First-principles data

| formula | space group | case | theory | remark | mean atomic volume [Å³ per atom] | expt. |
|---|---|---|---|---|---|---|
| ordered Ge0.5Si0.5O2 | P-3m1 | under 2 GPa | rigid-ion Morse (force field) | - | 18.6 | - |
| Cu2OSe | P3m1 | - | PBEsol | - | 14.7 | - |
| beta-MoGe2 | I4/mmm | - | PET-OMat-S (machine-learned potential) | - | 15.4 | MoGe2 (Pnma): volume = 15.65 Å³/atom (diffraction) |
| platinum cobalt tin sulfide (PtCo3SnS2) | R-3m | +0.8% axial strain in the [0001] direction | PET-OMat-S (machine-learned potential) | - | 15.1 | - |
| Cd7SSe2Te4 | Cm | -0.8% biaxial strain in the (001) plane | SevenNet-0 (machine-learned potential) | - | 32.7 | - |
| cubic PbTiO3 | Pm-3m | - | PBEsol | - | 12.0 | PbTiO3 (P4mm): volume = 12.62 Å³/atom (298 K, diffraction) |
| cobalt platinum silicide (CoPt3Si8) | R-3m | - | SCAN | - | 14.8 | - |
| tantalum nickel silicide (TaNiSi) | F-43m | - | PBE | - | 15.1 | - |
| scandium gallium aluminum nitride (Sc3GaAl2N6) | Amm2 | +1.2% isotropic strain within the (100) plane | PET-OMat-S+D3(BJ) (machine-learned potential) | - | 12.0 | - |
| cesium osmium bromide (Cs2OsBr6) | Fm-3m | - | PBEsol | - | 32.7 | - |
| Pt2Ni2GeSi3 | Pm | -1% isotropic strain within the (010) plane | PBE | - | 14.1 | - |
| manganese selenide (MnSe) | P63/mmc | under 4 GPa | PBEsol | not the ground state | 16.1 | MnSe (P63mc) at ambient pressure: volume = 24.70 Å³/atom (diffraction) |
| SnZnSeTe | P4/mmm | - | r2SCAN | - | 25.5 | - |
| yttrium scandium nitride (YScN2) | P2/m | - | PBE | - | 13.2 | - |
| Ag | Fm-3m | - | RPBE | - | 18.8 | volume = 16.87 Å³/atom (diffraction) |
| lead germanide (Pb3Ge13) | P3m1 | under 1 GPa | PET-OMat-S (machine-learned potential) | - | 26.9 | - |
| CdTiP2 | R3m | - | PET-OMAD-S (machine-learned potential) | - | 21.8 | - |
| barium strontium tin oxide (BaSr2Sn3O9) | P4/mmm | - | SevenNet-0 (machine-learned potential) | - | 14.2 | - |
| LaB3O6 | C2/c | -1.2% isotropic strain within the (001) plane | PBEsol | - | 10.3 | unstrained LaB3O6 (C2/c): volume = 10.60 Å³/atom (diffraction) |
| MoPt2-type VNi2 | - | - | MACE-MPA-0 (machine-learned potential) | - | 11.6 | volume = 11.57 Å³/atom (diffraction) |
| fcc Pt | - | - | LDA | - | 14.8 | volume = 15.08 Å³/atom (diffraction) |
| Cd2Mg2S3Te | P3m1 | - | r2SCAN | - | 26.3 | - |
| FeSi-type OsSi | P213 | -2% biaxial strain in the (111) plane | PBEsol | - | 13.0 | unstrained OsSi (P213): volume = 13.22 Å³/atom (diffraction) |
| Ba2PCl | R-3m | - | PBEsol | - | 33.9 | volume = 35.15 Å³/atom (diffraction) |